First-principles data

CaBi2S4 (space group I422) / DFT-PBEsol / volume: 24.7 Å³ per atom
RbLiSe (space group P4/nmm), -2.4% uniaxial strain along [100] / DFT-PBEsol / volume: 25.5 Å³ per atom
Pb2Sn2SeTe3 (space group C2/m) / DFT-PBEsol / volume: 30.9 Å³ per atom
SiH8 (space group I-4m2), at 0.5 GPa / vdW-DF-C09 / volume: 10.2 Å³ per atom
TiNb6Al (space group Amm2) / MACE-MPA-0 (machine-learned potential) / volume: 17.8 Å³ per atom
Mg2ZrPbO6 (space group R3), +1% biaxial strain in the (0001) plane / DFT-PBEsol / volume: 11.9 Å³ per atom
WNb2Hf2C5 (space group R3m, no. 160), at a pressure of 6 GPa / DFT-r2SCAN / volume: 11.3 Å³ per atom
IrCu3Nb2 (space group P6_3/mmc, no. 194) / MACE-MPA-0 (machine-learned potential) / volume: 14.3 Å³ per atom
ordered In0.6Al0.4P (space group R3m, no. 160), -1% (11-20) biaxial strain / PET-OMat-S (machine-learned potential) / volume: 23.8 Å³ per atom
Bi2WO6 (space group Aea2) / DFT-HSE06 / volume: 14.1 Å³ per atom [measured: Bi2WO6 (Pca21): volume = 13.55 Å³/atom (diffraction)]
PuO (space group R-3m, no. 166), +2.4% [1-100] uniaxial strain / DFT-PBEsol / volume: 14.2 Å³ per atom
GaPd2Ba (space group Pmmn, no. 59) / SevenNet-l3i5 (machine-learned potential) / volume: 24.5 Å³ per atom